Calculated properties

## ZnP (Pbca)
r2SCAN results
shear modulus μ: 55 GPa
Young's modulus E: 136 GPa

## Co<sub>3</sub>Sc<sub>2</sub>Si (P6<sub>3</sub>/mmc)
r2SCAN results
volume: 13.8 Å3/atom
expt.: volume = 13.96 Å³/atom (diffraction)